First-principles data

r²SCAN+rVV10 run on ordered W0.75Mo0.25Se2 (P-6m2, #187) finished: theoretical VBM–CBM gap = 1.00 eV
rSCAN run on ordered Mg0.75Zn0.25O (Imm2, #44), [100] axis strained uniaxially by -2% finished: CBM effective mass = 0.33 m_e
DFT-LDA run on In3ScO6 (R3, #146) finished: bulk elastic modulus = 185 GPa
r²SCANh run on Hg2MgSTe2 (P3m1, #156) (remark: doubtful: the run may have ended in a false, metastable or unconverged electronic or spin state) finished: theoretical smallest direct gap = 0.246 eV
DFT-LDA run on bcc Ta finished: density of electronic states g(E) within roughly 0.2 eV on either side of the Fermi level = 1.284 states/eV per atom, average Fermi velocity = 6.302 10⁵ m/s
GGA-PBEsol run on NaInS (Pma2, #28) (remark: doubtful: it includes the strain energy of another functional's geometry) finished: formation enthalpy = -0.66 eV/atom
r²SCAN run on TiSiO4 (F-43m, #216) finished: CBM effective mass = 3.93 m_e
GGA-PBEsol run on CoNiCu (I4mm), +2% biaxial strain in the (100) plane, other dimensions held finished: density of electronic states g(E) within roughly 0.2 eV on either side of the Fermi level = 0.913 states/eV per atom, average Fermi velocity = 3.104 10⁵ m/s, spin polarization around the Fermi energy = -65.49 %, largest single-site spin moment (m_max) = 1.672 Bohr magnetons, direction-averaged in-plane stress σip (positive for tension) = 8.658 GPa
PET-MAD-S 1.6 (machine-learned potential) run on Ti8N5 (P-4m2), -1.5% biaxial strain in the (100) plane finished: elastic strain energy = 7.403 meV atom⁻¹, direction-averaged in-plane stress σip (positive for tension) = -6.981 GPa
GGA-PBE run on ordered Sc0.75In0.25N (Pm-3m, #221), under biaxial strain of -2.4% in the (001) plane finished: D_calc = 5.481 g cm⁻³, mean nearest-neighbor separation = 2.231 angstrom, shortest center-to-vertex distance in the Sc coordination polyhedron = 2.231 angstrom, largest Sc–ligand distance in the first coordination shell = 2.326 angstrom, lattice strain perpendicular to the (001) planes = 1.758 %
r²SCAN run on Bi2Sr4PN (Amm2, #38) finished: volume = 30.9 Å³ per atom
GGA-PBEsol run on SnMgPb3S5 (I4mm, #107), under biaxial strain of +3% in the (100) plane finished: volume = 25.0 Å³ per atom
GGA-PBEsol run on InBAlN3 (P21) finished: hole conductivity effective mass (directional harmonic mean) = 0.945 m_e
HSE run on Bi2Mn2O3Se2 (I4/mmm), +3% uniaxial strain along [100], other dimensions held (remark: not the ground state) finished: net magnetization = 1.11 μ_B/atom
GGA-PBEsol run on AgInSe2 (P4/nmm), +3% biaxial strain in the (001) plane finished: lattice strain perpendicular to the (001) planes = -3.330 %
vdW-DF-C09 run on HgGe4S5 (I4/mmm), on the lattice of PbGe4S5 finished: density of electronic states g(E) within roughly 0.2 eV on either side of the Fermi level = 0.116 states/eV per atom
vdW-DF-C09 run on Cu2NiCo (P4mm, #99) finished: density of electronic states g(E) within roughly 0.2 eV on either side of the Fermi level = 0.721 states/eV per atom, spin polarization around the Fermi energy = -52.67 %, largest single-site spin moment (m_max) = 1.518 Bohr magnetons
GGA-PBEsol run on BaSrTi2O6 (Cm) finished: CBM effective mass = 0.76 m_e
HSE06@PBE run on B1 KF finished: theoretical smallest direct gap = 8.082 eV [experiment: band gap 11.0 eV]
GGA-PBE run on LaSbTi2O6 (R3, #146) finished: volume = 12.9 Å³ per atom
MACE-MPA-0 (machine-learned potential) run on Ta2MoN3 (P3) finished: volume = 11.1 Å³ per atom
GGA-PBE run on Sn2SrSi2 (P-3m1, #164), +2.25% strain along [0001], no Poisson relaxation finished: theoretical VBM–CBM gap = 0.00 eV
DFT-LDA run on CaSe2 (I4/mmm) (remark: doubtful: the gap is so narrow that the bands may be crossed or inverted) finished: theoretical smallest direct gap = 0.504 eV
GGA-PBE run on Ba2FeNbO6 (P4/mmm) finished: density of electronic states g(E) within roughly 0.2 eV on either side of the Fermi level = 0.239 states/eV per atom, spin polarization around the Fermi energy = -43.23 %, largest single-site spin moment (m_max) = 3.506 Bohr magnetons
SevenNet-0 (machine-learned potential) run on MoFeBa2O6 (P4/mmm, #123), P4/mmm configuration, 67% heteroatomic pairs finished: total-energy difference E − E(ordered Fm-3m) = 35.15 meV atom⁻¹
r²SCAN run on LiSbS2 (Pmmm, #47), external pressure of 4 GPa finished: density of electronic states g(E) within roughly 0.2 eV on either side of the Fermi level = 0.296 states/eV per atom, average Fermi velocity = 5.517 10⁵ m/s
r²SCAN run on alpha-Sn (Fd-3m) finished: volume = 35.4 Å³ per atom [experiment: volume 34.19 Å³/atom (diffraction)]
RPBE run on GaInZn3O6 (R3m, #160), [1-100] axis strained uniaxially by +3.6% finished: theoretical smallest direct gap = 1.294 eV
GGA-PBE run on InHgNi3 (P6_3/mmc, #194) finished: volume = 15.4 Å³ per atom
DFT-LDA run on Ti2NbZrO8 (C222, #21), under biaxial strain of +1.6% in the (010) plane (remark: doubtful) finished: largest single-site spin moment (m_max) = 0.000 Bohr magnetons
PET-OMat-S (machine-learned potential) run on ordered Mn3Ge0.5Si0.5 (P4/mmm, #123) (remark: not the ground state) finished: volume = 12.0 Å³ per atom
SevenNet-0 (machine-learned potential) run on NiCoRuSi6 (P3m1, #156), external pressure of 10 GPa finished: volume = 13.1 Å³ per atom